[r²SCAN+rVV10] WSnTe4 [P3m1, #156]: electronic density of states near the Fermi level (within about 0.2 eV) = 0.444 states/eV per atom
[hybrid DFT (HSE06)] GeTiO3 [P4mm, #99]: theoretical direct band gap = 4.019 eV
[DFT (LDA)] K2Ca2AsSb [P4mm]: V/N = 33.8 Å³/atom
[DFT (LDA)] Ag2ZnSnH8 [P3m1, #156]: electronic density of states near the Fermi level (within about 0.4 eV) = 0.101 states/eV per atom
[vdW-DF-cx] Cd2TeSe [Cm], +1.5% uniaxial strain along [010]: V/N = 31.1 Å³/atom
[DFT-PBEsol] Al3GaAs4 [P-43m]: V/N = 22.8 Å³/atom
[DFT (LDA)] niobium disulfide [P6_3mc, #186]: electronic density of states near the Fermi level (within about 0.2 eV) = 0.561 states/eV per atom
[PET-OMat-S (machine-learned potential)] Zr2CN [P4/mmm, #123], in the Ti2CN lattice (remark: without LO-TO splitting): maximum zone-center phonon frequency (no LO-TO splitting) = 711 cm-1
[DFT-PBEsol] LiBiO2 [R-3m, #166]: density = 7.751 g/cm^3, avg. NN distance rNN = 2.357 Å, cell length a = 3.430 Å, unit-cell edge length c = 15.64 Å, mean distance between the lithium site and the 6 closest atoms = 2.342 Å
[DFT-PBE] NiAgAl2 [R3m, #160], biaxial ε∥ = -1.5%, (0001) plane: εzz (z normal to the (0001) plane) = 0.977 %
[DFT-PBEsol] cubic lithium iodide: εs = 14.0 [experiment: static permittivity 16.85]
[LDA (VWN)+U] CoNiF4 [Cmmm, #65], biaxial ε∥ = +1.2%, (001) plane: magnetization M = 0.17 μB/atom
[DFT-PBEsol] copper indium oxide [P-6m2, #187], in the CuScO2 lattice: avg. NN distance rNN = 2.092 Å, mean distance between the indium site and the 5 closest atoms = 2.102 Å
[DFT-PBEsol] Na2GeSnO4 [P-6m2]: electronic density of states near the Fermi level (within about 0.2 eV) = 0.039 states/eV per atom
[DFT-PBE] Ag5PS4Cl2 [Amm2]: harmonic mean of the directional hole effective masses = 1.425 mₑ
[DFT-PBE] ZrGeO4 [Pmn21], +1.5% biaxial strain in the (100) plane: theoretical bandgap energy = 1.64 eV
[MS2] anduoite (ruthenium diarsenide), biaxial ε∥ = +0.8%, (001) plane: elastic strain energy = 2.805 meV per atom, average in-plane stress (tensile positive) = 3.383 GPa
[WC] PbHgSeTe [P3m1, #156] (remark: doubtful: it includes the strain energy of another functional's geometry): enthalpy of formation = -0.14 eV/atom
[PET-OMat-S (machine-learned potential)] Pd3Au3Sn2 [R3m] (remark: without LO-TO splitting): maximum zone-center phonon frequency (no LO-TO splitting) = 143 cm-1
[PET-OMat-S (machine-learned potential)] FeCo3GeSi3 [R3, #146]: C44 = 105.1 GPa, Voigt-Reuss-Hill Poisson ratio ν_VRH = 0.272, longitudinal acoustic velocity (polycrystalline average) = 6.805 km s⁻¹, transverse acoustic velocity vT in polycrystalline form = 3.810 km s⁻¹, Debye temperature from elastic constants = 563.0 K
[DFT-PBE] Mg2GeSnO6 [Cc, #9], biaxial ε∥ = +1%, (100) plane: V/N = 13.4 Å³/atom
[MACE-MPA-0 (machine-learned potential)] InB6P2Sb5 [R3m]: enthalpy of formation = 0.25 eV/atom
[PET-OMat-S (machine-learned potential)] CaMnBi2 [I-4m2, #119]: enthalpy of formation = -0.22 eV/atom
[PBE+D3(BJ)] demicheleite-(Br) (bismuth sulfobromide), -2.4% [001] uniaxial strain: cell length a = 8.216 Å, length of lattice vector b = 4.087 Å, unit-cell edge length c = 9.484 Å, density = 6.695 g/cm^3, avg. NN distance rNN = 2.764 Å, minimum distance from Br to its nearest neighbors = 3.036 Å [experiment: BiSBr (Pnma): a = 8.02, b = 4.01, c = 9.7 Å (diffraction, on the paper's own axes); unstrained BiSBr (Pnma): density 6.83 g/cm³ (298 K, X-ray)]